DFT results

| crystal | space group | case | method | remark | result | expt. |
|---|---|---|---|---|---|---|
| Pt<sub>3</sub>O<sub>8</sub> (platinum oxide) | #148 | (0001)-plane biaxial strain: +2% | r2SCAN | - | mean atomic volume 11.0 Å³ per atom | - |
| Al<sub>3</sub>B<sub>3</sub>Sb<sub>4</sub>As<sub>2</sub> | #156 | (0001)-plane biaxial strain: -2.4% | PBEsol | - | D(E) averaged from about 0.4 eV below to about 0.4 eV above E<sub>F</sub> 0.183 states/eV per atom; strain energy per atom 7.513 meV per atom; mean in-plane normal stress in the tension-positive convention -2.767 GPa | - |
| SrPtF6 | Fm-3m | +4.5% biaxial strain in the (001) plane, other dimensions held | r2SCAN | - | strain energy per atom 27.46 meV per atom; mean in-plane normal stress in the tension-positive convention 4.473 GPa | - |
| Co<sub>2</sub>B (cobalt boride) | #140 | under an applied pressure of 5 GPa | PBEsol+DMFT | - | largest persistent d-electron local moment in the paramagnet 0.438 Bohr magnetons; maximum short-time (τ = 0) d-shell moment 1.485 Bohr magnetons; quasiparticle mass renormalisation 1.754 | - |
| Nb<sub>2</sub>Mo<sub>3</sub>Se<sub>10</sub> (niobium molybdenum selenide) | #8 | under an applied pressure of 3 GPa | rVV10 | doubtful: the average over energy may be far from the value at the Fermi level itself, and can even change the other way | D(E) averaged from about 0.4 eV below to about 0.4 eV above E<sub>F</sub> 0.327 states/eV per atom | - |
| Mg<sub>5</sub>SnSe<sub>4</sub>Te<sub>2</sub> | #156 | - | vdW-DF3-opt1 | doubtful: it includes the strain energy of another functional's geometry | formation energy -0.94 eV atom⁻¹ | - |
| C<sub>5</sub>H<sub>4</sub>O<sub>3</sub> | #14 | under an applied pressure of 2 GPa | HSE06+D3 | - | d<sub>max</sub> from C to its first coordination shell 1.447 Å; volume change -10.63 % | - |
| Ti2VSe6 | C2/m | - | PET-OMat-S (machine-learned potential) | doubtful: it includes the strain energy of another functional's geometry | formation energy -0.95 eV atom⁻¹ | - |
| Ni<sub>5</sub>Si (nickel silicide) | #65 | spin-restricted | r2SCAN | - | lattice parameter a 3.507 Å; b lattice parameter 10.21 Å; unit cell dimension c 3.487 Å; crystal density 8.553 g/cm³; ⟨d<sub>NN</sub>⟩ 2.420 Å | - |
| AgCuAl<sub>2</sub>S<sub>4</sub> (silver copper aluminum sulfide) | #121 | - | SCAN | - | calculated energy band gap 1.81 eV | - |
| SrAg<sub>4</sub>CS | #187 | in the unit cell of Na<sub>4</sub>SrCS | HSEsol | - | calculated energy band gap 0.00 eV | - |
| Fe-Pd compound FePd<sub>5</sub> | #123 | - | WC | - | net magnetic moment μ 0.71 μB/atom | - |
| Sn<sub>2</sub>Pb<sub>3</sub>Si<sub>3</sub> (tin lead silicide) | #38 | (001)-plane biaxial strain: +1.5% | HSE06 | doubtful: the k-mesh, or the interpolation on it, may be too coarse | D(E) averaged from about 0.2 eV below to about 0.2 eV above E<sub>F</sub> 0.082 states/eV per atom | - |
| Mn-Fe-Pb compound MnFe<sub>2</sub>Pb<sub>3</sub> | #65 | - | r2SCAN | - | net magnetic moment μ 1.49 μB/atom | - |
| Ni-Cu compound NiCu | #156 | under an applied pressure of 2 GPa | MEAM (force field) | - | mean atomic volume 11.2 Å³ per atom | - |
| Y-Pd-Cd-Pb compound Y<sub>3</sub>Pd<sub>3</sub>CdPb<sub>2</sub> | #38 | - | PBEsol | - | D(E) averaged from about 0.2 eV below to about 0.2 eV above E<sub>F</sub> 0.599 states/eV per atom | - |
| LaAlHfO<sub>5</sub> (lanthanum aluminum hafnium oxide) | #15 | - | LAK | - | mean atomic volume 13.4 Å³ per atom | - |
| KBaP (potassium barium phosphide) | #216 | (110)-plane biaxial strain: -2.4% | rSCAN | - | electron effective mass 0.27 m_0 | - |
| CaInF6 | Fm-3m | - | PBEsol | - | mean atomic volume 20.0 Å³ per atom | - |
| MnTiO<sub>3</sub>-II | - | under an applied pressure of 10 GPa | r2SCAN | - | mean atomic volume 10.2 Å³ per atom | MnTiO3 (R-3) at ambient pressure: volume 10.89 Å³/atom (diffraction) |
| Ti5Ta | Amm2 | - | PBEsol | - | D(E) averaged from about 0.2 eV below to about 0.2 eV above E<sub>F</sub> 1.402 states/eV per atom | - |
| Zr-Pd-In-Bi compound Zr<sub>2</sub>Pd<sub>2</sub>InBi | #122 | - | LDA | - | formation energy -0.64 eV atom⁻¹ | - |
| Xe | #194 | under an applied pressure of 8 GPa | DD-RSH-CAM | - | calculated energy band gap 8.91 eV | Xe (solid): band gap 9.3 eV (solid, at zero pressure) |
| Ta-Mn-Cu-Pt compound Ta<sub>2</sub>MnCuPt<sub>12</sub> | #139 | (001)-plane biaxial strain: +1% | PBEsol+DMFT | - | largest persistent d-electron local moment in the paramagnet 4.080 Bohr magnetons; maximum short-time (τ = 0) d-shell moment 4.162 Bohr magnetons | - |
| InGaS2Se | Cm | - | PET-OMat-S (machine-learned potential) | without LO-TO splitting | top zone-centre optical mode 307 1/cm | - |
| CdGe<sub>2</sub>ZnO<sub>4</sub> | #44 | - | HSE06 | - | calculated energy band gap 1.22 eV | - |
| Al<sub>3</sub>B<sub>3</sub>N<sub>4</sub>As<sub>2</sub> | #156 | (0001)-plane biaxial strain: -1% | r2SCAN+rVV10 | - | lattice parameter a 2.920 Å; unit cell dimension c 18.02 Å; crystal density 3.985 g/cm³; ⟨d<sub>NN</sub>⟩ 1.759 Å; smallest first-neighbour distance of arsenic 1.940 Å; d<sub>max</sub> from As to its first coordination shell 2.019 Å | - |
| Ag<sub>4</sub>C<sub>4</sub>N<sub>4</sub>Te<sub>3</sub>S | #6 | (001)-plane biaxial strain: +4.5% | evGW0@r2SCAN | - | optical absorption threshold at 10 per micron 3.732 eV; power reflection coefficient at 589 nm 12.07 %; refractive index at 589 nm 2.065; refractive index at 193 nm 1.838; optical extinction coefficient at a wavelength of 193 nm 1.582 | - |
| Ac2SeH4 | R-3m | - | SevenNet-0 (machine-learned potential) | - | formation energy -1.03 eV atom⁻¹ | - |
| Hg2MgSSe2 | P-3m1 | - | PBEsol | doubtful | mean atomic volume 21.4 Å³ per atom | - |
| Hf-Mn-Rh compound Hf<sub>4</sub>MnRh<sub>3</sub> | #123 | uniaxial strain ∥ [110]: +2.4%, transverse dimensions constant | r2SCAN-L | - | D(E) averaged from about 0.2 eV below to about 0.2 eV above E<sub>F</sub> 0.590 states/eV per atom | - |
| Se | #15 | (001)-plane biaxial strain: -0.5% | HSE06+D3(BJ) | - | calculated energy band gap 1.75 eV | unstrained Se (hexagonal, P3121): band gap 1.75 eV (approximate value, optical) |